Simulation summary

LaYIr2Zn (Pmmn), at 6 GPa by BEEF-vdW => volume 20.5 Å^3/atom
RhPrSi (P4/nmm, No. 129) by PET-OMat-S (machine-learned potential) => formation energy from the elements -0.94 eV/atom
CoPt7 (Fm-3m), -2% biaxial strain in the (001) plane by HISS => density of states within about 0.2 eV of the Fermi energy 0.434 states/eV per atom, spin polarization near the Fermi level -23.74 %, maximum spin magnetic moment on a single atom 2.547 μB
PtAgB (P-3m1, No. 164), uniaxially strained by -3% along [11-20], zero transverse strain by PBEsol => E(ε) − E(0) 7.361 meV per atom, uniaxial stress σ (positive in tension) -6.398 GPa
Sn4CoRuCa2 (Amm2, No. 38), +0.5% equibiaxial strain in (001) by MACE-MPA-0 (machine-learned potential) => E(ε) − E(0) 0.499 meV per atom, half-trace of the in-plane stress tensor (compression negative) 0.730 GPa
Fe6W2SiGe3 (I4mm, No. 107), +2.4% equibiaxial strain in (001) by r2SCAN => volume 12.1 Å^3/atom
In4Fe3 (C2/m, No. 12), at p = 16 GPa by r2SCAN => density of states within about 0.4 eV of the Fermi energy 0.558 states/eV per atom, maximum spin magnetic moment on a single atom 2.310 μB
Ti3NbAl2 (P4/mmm) by PBEsol+DMFT => largest paramagnetic-state d-shell local moment at long times 0.250 μB, maximum equal-time d-shell moment 1.748 μB, ratio of the quasiparticle effective mass to the band mass 1.183
niobium monoselenide (P-6m2, No. 187) by PBEsol+DMFT => largest paramagnetic-state d-shell local moment at long times 0.137 μB, maximum equal-time d-shell moment 1.753 μB, ratio of the quasiparticle effective mass to the band mass 1.147
PbAgLa2 (Fm-3m, No. 225) by PET-OMAD-S (machine-learned potential) => formation energy from the elements -0.50 eV/atom
TaSiC2 (Pmm2, No. 25) by vdW-DF => density of states within about 0.2 eV of the Fermi energy 0.343 states/eV per atom, average band velocity magnitude at E_F 4.231 10⁵ m/s
Zn2RuTi3 (P4/mmm, No. 123), uniaxially strained by +1% along [001] by HSE06 => calculated energy band gap 0.00 eV
C6N6O3 (P21/c), at 6 GPa by r²SCAN+D3(BJ) => unit-cell edge length a 12.66 Å, b-axis lattice constant 8.178 Å, c-axis length 5.982 Å, volumetric mass density 2.194 g cm⁻³, average nearest-neighbor distance 1.269 Å, shortest center-to-vertex distance in the N coordination polyhedron 1.150 Å; vs experimental value: C6N6O3 (P21/c): a = 13.639, b = 8.899, c = 6.925 Å (single crystal, 293 K, single-crystal diffraction, on the paper's own axes)
In7AsSb6 (I-4m2) by HISS+SOC => calculated minimum direct band gap 0.223 eV
TaO2 (P21/c) by SevenNet-0 (machine-learned potential) => formation energy from the elements -2.64 eV/atom
niobium diphosphide (C2/m, No. 12), +2% equibiaxial strain in (001) by HSE06 => volume 16.1 Å^3/atom
Zr3MgO (Cmcm, No. 63) by LDA => density of states within about 0.2 eV of the Fermi energy 0.640 states/eV per atom
anatase titanium(IV) oxide by HSE06 => volume 11.3 Å^3/atom; vs experimental value: volume 11.17 Å³/atom (diffraction)
GaIn4BN6 (P3, No. 143) by SevenNet-l3i5+D3(BJ) (machine-learned potential) => bulk modulus 148 GPa
Cr5Fe (Cmmm) by LDA (remark: doubtful: it includes the strain energy of another functional's geometry) => formation energy from the elements 0.25 eV/atom
iron(IV) chloride (I-42m, No. 121) by rVV10 => density of states within about 0.2 eV of the Fermi energy 0.973 states/eV per atom, spin polarization near the Fermi level 100 %, maximum spin magnetic moment on a single atom 3.084 μB
ZnCdMgSe3 (P63mc, No. 186), at p = 3 GPa by r2SCAN => volume 24.7 Å^3/atom
Mo3Pt4Co (Cmm2) by r2SCAN => density of states within about 0.2 eV of the Fermi energy 0.812 states/eV per atom, G_H 99.28 GPa, Hill-averaged Young's modulus 265.3 GPa, polycrystalline Poisson's ratio ν (Hill average) 0.336, aggregate compressional wave velocity V_P 5.040 km s⁻¹, v_t (polycrystal) 2.503 km s⁻¹
CoTa8 (I4/mmm, No. 139), (001) plane strained biaxially by -3%, remaining dimensions unchanged by SevenNet-l3i5 (machine-learned potential) => E(ε) − E(0) 46.81 meV per atom, half-trace of the in-plane stress tensor (compression negative) -15.45 GPa